First-principles data

* cubic yttrium sesquioxide, geometry optimized with r2SCAN: an optimally tuned hybrid with spin-orbit coupling calculated smallest valence-to-conduction band separation at the same k-point 6.56 eV [expt.: band gap = 5.6 eV (approximate value)]
* double perovskite Ca₂InNbO₆: r2SCAN+D3 (remark: of the electrons alone, at long wavelengths) optical index n 2.09, birefringence Δn 0.0280
* CrB-type YSi in Cmcm: BLYP E_f -0.7 eV atom⁻¹ [expt.: formation enthalpy = -135 kJ/mol (298 K)]
* lacunar spinel GaV4Se8 in F-43m: r2SCAN+rVV10 net spin moment 0.4 Bohr magnetons per atom [expt.: GaV4Se8 (rhombohedral distorted lacunar spinel, R3m): saturation moment per atom = 0.06538 μB (1.8 K, SQUID magnetometry)]